Compound	Space group	Theory	Volume [Å³/atom]	experiment
PdGa	P213	r2SCAN	14.8	volume = 14.68 Å³/atom (295 K, diffraction)
BaTi4O9	#59	r2SCAN	12.5	-
Cr2N	#162	HSE06	11.1	volume = 9.97 Å³/atom (diffraction)
CaTaO2N	#26	BEEF-vdW	12.7	-